{"compound": "WV₂MoSe₈", "space_group": "Cm, #8", "system": "under biaxial strain of -2.4% in the (100) plane, other dimensions fixed", "method": "r²SCAN-L", "density of states within about 0.4 eV of the Fermi level [states/eV per atom]": 0.413}
{"compound": "PdAu4", "space_group": "Immm", "method": "rVV10", "remark": "doubtful: it includes the strain energy of another functional's geometry", "formation energy [eV/atom]": 0.0}
{"compound": "NaCdBr₃", "space_group": "R3̄, #148", "method": "LDA", "volume [Å³/atom]": 27}
{"compound": "Ag₂Cu₃NiSn₂", "space_group": "Pm, #6", "method": "r2SCAN", "density of states within about 0.2 eV of the Fermi level [states/eV per atom]": 0.332}
{"compound": "BaMn3O4", "space_group": "Cmmm", "method": "PET-OMat-S (machine-learned potential)", "lowest optical phonon at the zone centre (negative if imaginary) [cm⁻¹]": 84.45}
{"compound": "AsOF", "space_group": "P21", "system": "-0.5% biaxial strain in the (010) plane", "method": "PBEsol+D3(BJ)", "mean electron effective mass [m_e]": 1.10}
{"compound": "PbSrPBr", "space_group": "R3m, #160", "method": "r2SCAN", "shear modulus (Hill average) [GPa]": 14.01, "Young's modulus (Hill average) [GPa]": 35.20, "elastic constant C11 [GPa]": 61.08, "elastic constant C12 [GPa]": 17.07, "elastic constant C13 [GPa]": 13.57}
{"compound": "ordered MnAl₀.₅Ga₀.₅", "space_group": "P4/mmm, #123", "system": "same cell size and shape as Mn₂CuGa", "method": "PBEsol", "net magnetic moment [μB/atom]": 1.2}
{"compound": "CaCoGe", "space_group": "P4/nmm", "system": "at 3 GPa", "method": "r2SCAN", "change in volume [%]": -4.209}
{"compound": "ScOCl", "space_group": "Pmmn, #59", "method": "rev-vdW-DF2", "remark": "doubtful", "hole mass (harmonic mean over directions) [m_e]": 0.902}
{"compound": "InSeCl₇", "space_group": "P1, #1", "system": "pressure: 4 GPa", "method": "HSE06+D3", "computed band gap [eV]": 4.1}
{"compound": "La₂C₂As₄ClF", "space_group": "Pm, #6", "system": "pressure: 2 GPa", "method": "r2SCAN", "remark": "doubtful: the cell's symmetry or starting geometry may have kept it from a lower structure", "density [g/cm³]": 5.347, "mean distance to the nearest neighbour [Å]": 2.130, "shortest distance from F to its first shell of neighbours [Å]": 2.438, "longest distance from F to its first shell of neighbours [Å]": 2.522, "change in volume [%]": -18.94}
{"compound": "AgPbSeF", "space_group": "P4/nmm, #129", "system": "ε_biax = +1% in the (001) plane", "method": "PBEsol", "remark": "doubtful: two programs disagree under PBEsol", "mean electron effective mass [m_e]": 0.31}
{"compound": "alpha-CO", "system": "under uniaxial strain of -3.6% in the [001] direction, other dimensions fixed", "method": "HSE06+D3", "remark": "doubtful: the cells may differ in a second way, such as a distortion that only some of them made, so their differences needn't come from the stated change", "computed band gap [eV]": 7.8}
{"compound": "YRu₂Zn₃", "space_group": "P6/mmm, #191", "method": "PET-OMAD-S (machine-learned potential)", "remark": "without LO-TO splitting", "highest zone-center phonon frequency [cm-1]": 286}
{"compound": "CSe2", "space_group": "Pbcn", "method": "GLLB-SC", "remark": "doubtful", "mean electron effective mass [m_e]": 1.46}
{"compound": "In3S4", "space_group": "Cmmm", "system": "on the lattice of Sc3S4", "method": "LDA+SOC", "computed band gap [eV]": 0.0}
{"compound": "Magnéli phase V₉O₁₇", "system": "ε_biax = +0.75% in the (001) plane", "method": "r2SCAN", "volume [Å³/atom]": 10, "experiment": "unstrained V9O17 (P-1): volume 9.96 Å³/atom (diffraction)"}
{"compound": "Sr2BiTaO6", "space_group": "Fm-3m", "system": "on the lattice of Ba2BiTaO6", "method": "vdW-DF-cx", "computed smallest direct gap [eV]": 2.343}
{"compound": "Cu₄ZnHgSn₂Se₆Te₂", "space_group": "Cm, #8", "method": "r2SCAN", "computed band gap [eV]": 0.0}
{"compound": "CeRuBiO", "space_group": "P4/nmm, #129", "method": "MACE-MPA-0 (machine-learned potential)", "formation energy [eV/atom]": -1.5}
{"compound": "HfPtO4", "space_group": "Cmmm", "system": "started as P2/m", "method": "MS-PBEl", "remark": "doubtful: it includes the strain energy of another functional's geometry", "energy relative to the I41md structure [meV/atom]": -17.35}
{"compound": "MgHgPb₂As₄", "space_group": "I4̄, #82", "system": "ε_biax = -0.5% in the (001) plane", "method": "TPSSh", "computed band gap [eV]": 0.0}
{"compound": "Mn", "space_group": "P6₃/mmc, #194", "method": "MS0", "density of states within about 0.2 eV of the Fermi level [states/eV per atom]": 1.089, "mean Fermi velocity [10⁵ m/s]": 3.189}
{"compound": "InAl₃Sb₃As", "space_group": "P3m1, #156", "system": "ε_biax = +2% in the (112̄0) plane", "method": "PBEsol", "energy relative to the unstrained cell [meV/atom]": 7.161, "mean in-plane stress, positive in tension [GPa]": 1.990}
{"compound": "Lu₂ZnSi₂", "space_group": "Immm, #71", "method": "PET-OMat-S (machine-learned potential)", "remark": "without LO-TO splitting", "highest zone-center phonon frequency [cm-1]": 379}
{"compound": "FeCo₂Ge", "space_group": "P4/mmm, #123", "system": "ε_biax = -1.6% in the (001) plane", "method": "PBEsol", "net magnetic moment [μB/atom]": 1.3, "experiment": "unstrained FeCo2Ge (Heusler, Fm-3m): saturation moment per atom 1.48 μB"}
{"compound": "Al₃Cu₃SeS₅", "space_group": "P31m, #157", "method": "PET-OMat-S (machine-learned potential)", "volume [Å³/atom]": 17}
{"compound": "SrCdH₄F₈", "space_group": "F222, #22", "method": "LAK", "computed smallest direct gap [eV]": 6.371}
{"compound": "BaCu2SnS4", "space_group": "I222", "method": "PBEsol", "volume [Å³/atom]": 23}
{"compound": "W₂VSnS₈", "space_group": "P3m1, #156", "method": "r²SCAN+rVV10", "density of states within about 0.4 eV of the Fermi level [states/eV per atom]": 0.355, "spin polarisation near the Fermi level [%]": 39.74, "largest spin moment on one atom [μB]": 1.285}
{"compound": "Ba2Pt3AgSn4", "space_group": "P-4m2", "method": "MS-PBEl", "density of states within about 0.2 eV of the Fermi level [states/eV per atom]": 0.478}